Calculated properties

formula & space group & case & theory & result \\
\hline
LaGeBr & P-3m1, no. 164 & - & r²SCAN+rVV10 & calculated band gap 0.00 eV \\
zirconium molybdate phosphate (Zr$_2$MoO$_4$(PO$_4$)$_2$) & C2/c, no. 15 & - & r²SCAN+U & density 3.12 g/cm³ \\
PbThF$_6$ & Pc, no. 7 & pH: 7 & a Pourbaix diagram (r²SCAN+rVV10, with tabulated energies of ions and oxides) & driving force to decompose in water at pH 7 and 0.6 V 0.14 eV per atom; share of its atoms other than O and H that dissolve or leave as gas at pH 7 and 0.6 V 88 %; volume of the solids with oxygen that it turns into at pH 7 and 0.6 V, over its own 0.4 \\
LiB6 & Cmmm & - & DFT-PBE & bulk modulus 181 GPa \\